[DFT-PBE] Na₂Zn₃As₂Te (space group P6₃mc, hexagonal): magnetic moment = 0.00 μB/atom
[DD-r2SCANH with spin-orbit coupling] gallium antimonate (space group I4₁md, tetragonal): calculated band gap = 4.11 eV
[r2SCAN+D4] Bi3CdO5I (space group P21): energy above competing phases = 64 meV/atom
[DFT-r2SCAN] Lu₂NiIr (space group Fm3̄m, cubic): formation energy = -0.76 eV/atom
[DFT-r2SCAN] Rb2PbF4 (space group Pnma): static dielectric constant = 11.1
[derived from HSE06 and from the Bethe-Salpeter equation (on r2SCAN's bands)] lutetium arsenate (space group I4₁/a, tetragonal): photon energy of the lowest singlet exciton, which lies its binding energy below the least direct gap in HSE06 = 5.44 eV
[DFT-r2SCAN] Sr2TiGeN4 (space group P4mm): magnetic moment = 0.00 μB/atom
[DFT-HSE06] Sc3C2Cl (space group P-3m1): calculated band gap = 1.22 eV
[DFT-HSE06] CuZnPS4 (space group I-4): magnetic moment = 0.00 μB/atom
[r2SCAN+rVV10] RbAgSe (space group Pnma): lowest optical vibration at Γ = 15 cm⁻¹, highest vibration at Γ, with the longitudinal shift = 262 cm⁻¹
[DFT-r2SCAN] YReB₄ (space group Cmmm, orthorhombic): formation energy = -0.64 eV/atom
[DFT-HSE06] SrAlSiN₃ (space group Cc, monoclinic): calculated least direct gap = 4.73 eV
[HSE06 with spin-orbit coupling] beta-silver tetraiodomercurate: share of the conduction edge's spins on one axis in HSE06 = 50 %, spin splitting at the conduction edge in HSE06 = 1 meV, band gap with spin-orbit coupling in HSE06 = 1.91 eV, spin splitting at the valence edge in HSE06 = 0.000 meV, split-off energy of the valence edge in HSE06 = 0.910 eV, Rashba coefficient of the conduction edge in HSE06 = 0.15 eV Å [experiment: Ag2HgI4 (I-4): band gap 2.45 eV (nanostructure, diffuse reflectance)]
[r2SCAN+rVV10] SrSb₂SeF (space group C2/m, monoclinic): density = 5.64 g/cm³, states at Fermi level = 0.019 per eV per atom
[DFT-r2SCAN] Pb₃SnPo₄ (space group Pm3̄m, cubic): formation energy = -0.30 eV/atom
[PBEsol, Reuss's bound at 300 K] cubic yttrium hydride oxide (space group F4̄3m, cubic): Reuss bulk modulus at 300 K by PBEsol = 126 GPa
[r2SCAN+D4] HfTiCl4 (space group Pmn21): magnetic moment = 0.00 μB/atom
[r2SCAN+rVV10, for the best-conducting or the mean polarisation] MgPtBi (space group F-43m): energy of the lowest plasmon for the best-conducting or the mean polarisation = 14.08 eV
[DFT-r2SCAN] CsAu3 (space group I41/amd), element: Au: mean screening shift of Au 4f7/2 = 0.30 eV
[Boltzmann equation in r2SCAN] LiRhF₄ (space group I4₁md, tetragonal): mean lattice thermal conductivity at 300 K by the Boltzmann equation in r2SCAN = 5.25 W/(m K)
[rev-vdW-DF2] AlGePo (space group R3̄m, rhombohedral): magnetic moment = 0.00 μB/atom
[DFT-r2SCAN] KCd₄P₃ (space group R3̄m, rhombohedral): electronic permittivity by r2SCAN = 10.20
[DFT-r2SCAN] alpha-sodium aluminate (space group R3̄m, rhombohedral): formation energy = -2.79 eV/atom [experiment: NaAlO2 (Pna21): formation enthalpy -1130 kJ/mol (298 K, thermochemical tables)]
[DFT-r2SCAN] RhPtAlSi (space group P2₁, monoclinic): volume = 13.7 Å³/atom
[r2SCAN+rVV10 with independent particles and HSE06's gap] SeBr₂Cl₂ (space group I4̄2m, tetragonal): electronic permittivity by independent particles = 5.39, Abbe number = 9.2, spread of the onset of absorption between polarisations = 0.07 eV, absorption coefficient at 589 nm = 0.00 per μm
[DFT-HSE06] RbSnBrF₂ (space group P2₁/m, monoclinic): calculated band gap = 3.91 eV
[DFT-HSE06] Li₂TlAlS₄ (space group I4̄2m, tetragonal): calculated least direct gap = 2.52 eV
[r2SCAN+rVV10] TlVO3 (space group Cm): static dielectric constant = 28.5
[r2SCAN, of the electrons alone] silver bromide (space group P6₃/mmc, hexagonal): refractive index = 2.272, birefringence = 0.013 [experiment: AgBr (cubic, Fm-3m): refractive index 2.252 (293 K)]
[DFT-PBEsol] La₂Ir₂I (space group P6̄m2, hexagonal): resistivity at 300 K = 130.6 μΩ cm
[r2SCAN+U] LiMoO2 (space group R-3m): formation energy = -2.06 eV/atom
[r2SCAN+rVV10] HfBe2 (space group P63/mmc): formation energy = -0.20 eV/atom